formula	space group	method	result	experiment
PbZnInCl5	C2/c	r2SCAN+rVV10	field gradient Vzz (In) 6.33 ×10²¹ V/m²; field gradient's asymmetry (In) 0.64; quadrupole coupling size (In) 118 MHz; highest NQR line (In) 19.0 MHz	-
Mg(SH)I	P6₃mc, hexagonal	r2SCAN+rVV10	field gradient Vzz (I) 2.47 ×10²¹ V/m²; field gradient's asymmetry (I) 0.00; quadrupole coupling size (I) 41.1 MHz; highest NQR line (I) 12.3 MHz	-
Cs₂BiPuO₆	Fm-3m, cubic	r2SCAN+U	field gradient Vzz (Cs) -0.019 ×10²¹ V/m²; field gradient's asymmetry (Cs) 0.00; quadrupole coupling size (Cs) 0.0016 MHz; highest NQR line (Cs) 0.0003 MHz; field gradient Vzz (O) 8.58 ×10²¹ V/m²; field gradient's asymmetry (O) 0.00	-
MgSn(CO₃)₂	R-3, rhombohedral	r2SCAN	field gradient Vzz (C) 2.94 ×10²¹ V/m²; field gradient's asymmetry (C) 0.00; field gradient Vzz (O) 11.9 ×10²¹ V/m²; field gradient's asymmetry (O) 0.95; quadrupole coupling size (O) 7.39 MHz; highest NQR line (O) 1.97 MHz	-
Fe(SCN)₂	C2/m, monoclinic	r2SCAN+rVV10	field gradient Vzz (Fe) 21.1 ×10²¹ V/m²; field gradient's asymmetry (Fe) 0.66; field gradient Vzz (C) -2.99 ×10²¹ V/m²; field gradient's asymmetry (C) 0.32; field gradient Vzz (N) -3.41 ×10²¹ V/m²; field gradient's asymmetry (N) 0.14	-
CaAlSi	P6₃/mmc, hexagonal	r2SCAN	field gradient Vzz (Al) 1.57 ×10²¹ V/m²; field gradient's asymmetry (Al) 0.00; quadrupole coupling size (Al) 5.56 MHz; highest NQR line (Al) 1.67 MHz; field gradient Vzz (Si) -0.10 ×10²¹ V/m²; field gradient's asymmetry (Si) 0.00	-
AgInGa	Pmmm, orthorhombic	r2SCAN	field gradient Vzz (Ga) -6.76 ×10²¹ V/m²; field gradient's asymmetry (Ga) 0.45; quadrupole coupling size (Ga) 28.0 MHz; highest NQR line (Ga) 14.4 MHz	-
Sc4TaRh5	P4/mmm	r2SCAN	field gradient Vzz (Ta) 3.81 ×10²¹ V/m²; field gradient's asymmetry (Ta) 0.00; quadrupole coupling size (Ta) 292 MHz; highest NQR line (Ta) 62.6 MHz	-
TiO2	P3121	r2SCAN	field gradient Vzz (Ti) -0.81 ×10²¹ V/m²; field gradient's asymmetry (Ti) 0.83; quadrupole coupling size (Ti) 4.82 MHz; highest NQR line (Ti) 0.956 MHz; field gradient Vzz (O) 1.72 ×10²¹ V/m²; field gradient's asymmetry (O) 0.14	TiO2 (I41/amd): quadrupole coupling = 4.79 MHz (for Ti, for ⁴⁹Ti, at room temperature, by nuclear magnetic resonance, on a powder); TiO2 (P42/mnm): field gradient asymmetry = 0.19 (for Ti, at room temperature, by nuclear magnetic resonance, on a powder)
CaIrAlSi₂	I-4m2, tetragonal	r2SCAN	field gradient Vzz (Ca) -0.33 ×10²¹ V/m²; field gradient's asymmetry (Ca) 0.00; quadrupole coupling size (Ca) 0.324 MHz; highest NQR line (Ca) 0.069 MHz; field gradient Vzz (Al) 0.00 ×10²¹ V/m²; field gradient Vzz (Si) 1.11 ×10²¹ V/m²	-
Y₄GeSe₃	I4/mmm, tetragonal	r2SCAN	field gradient Vzz (Ge) -2.91 ×10²¹ V/m²; field gradient's asymmetry (Ge) 0.00; quadrupole coupling size (Ge) 13.8 MHz; highest NQR line (Ge) 2.30 MHz	-
Y₂AlGe₃	Pnma, orthorhombic	r2SCAN	field gradient Vzz (Al) 0.94 ×10²¹ V/m²; field gradient's asymmetry (Al) 0.07; quadrupole coupling size (Al) 3.32 MHz; highest NQR line (Al) 0.994 MHz	-
V6Mo5Ni	Immm	r2SCAN	field gradient Vzz (Ni) -0.84 ×10²¹ V/m²; field gradient's asymmetry (Ni) 0.83; quadrupole coupling size (Ni) 3.29 MHz; highest NQR line (Ni) 1.82 MHz	-
Bi₃AsSe₂	C2/c, monoclinic	r2SCAN+rVV10	field gradient Vzz (As) -7.14 ×10²¹ V/m²; field gradient's asymmetry (As) 0.57; quadrupole coupling size (As) 53.7 MHz; highest NQR line (As) 28.2 MHz	-
Ba₃Ru₄Ga₄	I-43m, cubic	r2SCAN	field gradient Vzz (Ba) -13.9 ×10²¹ V/m²; field gradient's asymmetry (Ba) 0.00; quadrupole coupling size (Ba) 79.4 MHz; highest NQR line (Ba) 39.7 MHz; field gradient Vzz (Ru) -7.77 ×10²¹ V/m²; field gradient's asymmetry (Ru) 0.00	-
RbCd₃Br₇	C2/m, monoclinic	r2SCAN+rVV10	field gradient Vzz (Rb) 3.62 ×10²¹ V/m²; field gradient's asymmetry (Rb) 0.63; quadrupole coupling size (Rb) 11.7 MHz; highest NQR line (Rb) 6.21 MHz	-